Simulation summary

Within DFT (r2SCAN), Sc4V2Ge3C3 (C2/c) is found to have an energy of formation of -0.74 eV/atom.
Ba₃EuI₈ (I4/mmm) was studied in r2SCAN+rVV10, where its energy of formation equals -1.99 eV/atom.
Within r2SCAN+U, CrFeLi₂O₈P₂ (P2₁/m) is found to have an energy of formation of -2.37 eV/atom.
CaFe₂O₁₂Si₄ (C2) was studied in r2SCAN+U, where its energy of formation equals -2.80 eV/atom.
VW₇ (P4/mmm) was studied in DFT (r2SCAN), where its energy of formation equals -0.06 eV/atom.
Within DFT (r2SCAN), GaY₂Zn₁₆ (R3m) is found to have an energy of formation of -0.28 eV/atom.
Within DFT (r2SCAN), AlLa₃Pd₃ (Cmcm) is found to have an energy of formation of -0.81 eV/atom.
Fe₂In₃Zr₃ (P6̄2m) was studied in DFT (r2SCAN), where its energy of formation equals -0.25 eV/atom.
Within DFT (r2SCAN), CaMg6Ni6 (Immm) is found to have an energy of formation of -0.10 eV/atom.
Within DFT (r2SCAN), Au4SiP8 (I41/a) is found to have an energy of formation of -0.08 eV/atom.
Within r2SCAN+U, CoO₂₄P₆Ti₄ (R3̄) is found to have an energy of formation of -2.75 eV/atom.
SbSeTeTl (R3m) was studied in r2SCAN+rVV10, where its energy of formation equals -0.31 eV/atom.
AlZn₂ (P3̄m1) was studied in DFT (r2SCAN), where its energy of formation equals 0.02 eV/atom.
La2Cu3Au2 (C2/m) was studied in DFT (r2SCAN), where its energy of formation equals -0.46 eV/atom.
Within r2SCAN+rVV10, O₅TeU (Pbcm) is found to have an energy of formation of -2.39 eV/atom. Measurements on it find a formation enthalpy of -1605 kJ/mol, or -2.377 eV/atom (298.15 K, National Bureau of Standards evaluation of thermochemical measurements).
Within DFT (r2SCAN), Ca8B3N8 (C2/m) is found to have an energy of formation of -1.18 eV/atom.
Ca₃Na₂NpS₆ (C2/m) was studied in DFT (r2SCAN), where its energy of formation equals -2.09 eV/atom.
Within DFT (r2SCAN), Ba7GeN6 (Pbcn) is found to have an energy of formation of -0.65 eV/atom.
CSc₃Zn (Pm3̄m) was studied in DFT (r2SCAN), where its energy of formation equals -0.52 eV/atom.
Within r2SCAN+rVV10, O₁₃Te₅Y₂ (P1̄) is found to have an energy of formation of -1.91 eV/atom.
AcBrCrO₄ (C2/m) was studied in DFT (r2SCAN), where its energy of formation equals -2.51 eV/atom.
FeNaSe₃V (P2₁/m) was studied in DFT (r2SCAN), where its energy of formation equals -0.90 eV/atom.
Within DFT (r2SCAN), CeN₄NpSr₂ (P2/m) is found to have an energy of formation of -1.39 eV/atom.
Within r2SCAN+rVV10, Ca₂Ge₂Sb (P4/mbm) is found to have an energy of formation of -0.68 eV/atom.
Within r2SCAN+rVV10, As₅Ba₈H (I4̄) is found to have an energy of formation of -1.28 eV/atom.
InLaRh₄ (F4̄3m) was studied in DFT (r2SCAN), where its energy of formation equals -0.45 eV/atom.
Within DFT (r2SCAN), Ni₄Se₈Sn (F4̄3m) is found to have an energy of formation of -0.28 eV/atom.
AgCd₂O₆W (C2/m) was studied in DFT (r2SCAN), where its energy of formation equals -1.45 eV/atom.
Zn2CrSbO6 (P21/m) was studied in r2SCAN+U, where its energy of formation equals -1.81 eV/atom.
Within r2SCAN+rVV10, F₄Zr (Ccce) is found to have an energy of formation of -4.01 eV/atom. In experiments on F4Zr (C2/c), the formation enthalpy is -445 kcal/mol, or -3.86 eV/atom (single crystal, 298 K).
Al₃Ge₄Ho₂ (Cmce) was studied in DFT (r2SCAN), where its energy of formation equals -0.45 eV/atom.
MoPt₄V (P4/mmm) was studied in DFT (r2SCAN), where its energy of formation equals -0.47 eV/atom.